Calculated properties

compound & space group & system & functional & remark & calculated band gap [eV] & measured \\
\hline
trigonal Y3InGa2N6 & P3m1, #156 & - & optB88-vdW & - & 1.0 & - \\
Li4AgF5 & R-3m & - & DFT (LDA) & - & 2.3 & - \\
hexagonal zinc telluride & P6_3mc, #186 & - & DFT-PBE & - & 1.1 & ZnTe (cubic, F-43m): band gap 2.28 eV (300 K, direct) \\
beta-beryllium monoxide & - & +2% (001) biaxial strain & HSE06@PBE & - & 8.8 & unstrained BeO (wurtzite, P63mc): band gap 10.6 eV \\
orthorhombic MgGePb2N4 & Aem2, #39 & - & DFT-r2SCAN & - & 0.0 & - \\
monoclinic GeCSi6 & Pm, #6 & -1.5% (001) biaxial strain & GFN1-xTB (tight binding) & - & 0.0 & - \\
B4 magnesium monosulfide & - & - & PBE0@PBE & - & 5.2 & - \\
rhombohedral scandium sesquioxide & R-3c, #167 & - & DFT-PBE & - & 4.1 & Sc2O3 (Ia-3): band gap 6.3 eV \\
cubic TlO4Cl & F-43m, #216 & - & DFT-PBE & - & 4.6 & - \\
orthorhombic CaZrO2Se & Amm2, #38 & cell parameters taken from CaTiO2Se & DFT-PBE & - & 1.9 & - \\
Zn2SeTe & Pmc21 & - & DFT-HSE06 & - & 2.0 & ZnSe0.5Te0.5 (alloy, F-43m): band gap 2.12 eV \\
B2NP & Cm & +1.5% biaxial strain in the (001) plane & GFN1-xTB (tight binding) & - & 1.8 & - \\
hexagonal CsMgCl3 & P63/mmc & -3.6% biaxial strain in the (0001) plane & GW (G₀W₀@PBE) & - & 7.9 & unstrained CsMgCl3 (P63/mmc): band gap 8.5 eV \\
monoclinic ordered Ga2Se1.5Te1.5 & P2/m, #10 & cell parameters taken from Al4Se3Te3 & DFT-PBE & - & 0.0 & - \\
TaGe2Sb & P3m1 & on the lattice of VGe2Sb & rev-vdW-DF2 & - & 0.0 & - \\
orthorhombic ordered Si0.5Ge0.5O2 & Cmmm, #65 & - & GW (G₀W₀@PBE) & - & 5.1 & - \\
trigonal carborundum & P3m1, #156 & +2.4% (10-10) biaxial strain & PBE+D4 & - & 1.6 & unstrained SiC (α, P63mc): band gap 2.99 eV (300 K) \\
trigonal ordered AlAs0.5Sb0.5 & P3m1, #156 & -2% (0001) biaxial strain & DFT (LDA) & - & 0.4 & - \\
In2AlP3 & P3m1 & - & DFT-r2SCAN & - & 1.7 & - \\
trigonal Al3NPAs & P3m1, #156 & +2% (0001) biaxial strain & PBEsol0 & - & 0.8 & - \\
tetragonal Tl2Na2PBr & P4mm, #99 & - & DFT-PBEsol & - & 0.2 & - \\
monoclinic InGa6AlN8 & Cm, #8 & under uniaxial strain of +3% in the [100] direction & HSE06@PBE & - & 2.5 & - \\
cubic ordered Mg0.75Cd0.25O & Pm-3m, #221 & +2% equibiaxial strain in (001), other strain components zero & BLYP & - & 0.9 & - \\
cubic Na2Zn3Te4 & P-43m, #215 & +1% equibiaxial strain in (111), other strain components zero & DFT (LDA) & - & 0.9 & - \\
cubic Au2Ge & Fd-3m, #227 & cell parameters taken from Au2Pb & DFT-PBE & - & 0.0 & - \\
rhombohedral CoMn & R-3m, #166 & - & DFT-PBE & doubtful & 0.0 & - \\
graphite (C) & P63/mmc & -2.4% biaxial strain in the (0001) plane, other dimensions held & rSCAN & - & 0.0 & unstrained C (graphite, P63/mmc): band gap 0.0 eV (0 K) \\
trigonal WTiSSe3 & P3m1, #156 & +3% (0001) biaxial strain & GFN1-xTB (tight binding) & - & 0.0 & - \\
trigonal Sc2GaN3 & P-3m1, #164 & under uniaxial strain of -2.4% in the [11-20] direction & GW (G₀W₀@PBE) & - & 1.8 & - \\
rhombohedral AuAgAl & R3m, #160 & strained +3.6% in shear between [0001] and [11-20] & WC & - & 0.0 & - \\
HfPtGe & F-43m & on the lattice of TiPtGe & DFT-HSE06 & - & 1.8 & - \\
rhombohedral titanium(IV) oxide & R-3m, #166 & - & DFT-HSE06 & - & 4.9 & TiO2 (phase not stated): band gap 3.2 eV \\